Calculated properties

Experiment gives HgGa2S4 (I-4) a bulk modulus of 48.1 GPa (defect chalcopyrite, powder, high-pressure experiment). We ran r2SCAN on defect chalcopyrite HgGa2S4 in I-4 and found that its bulk modulus B0 is 43 GPa.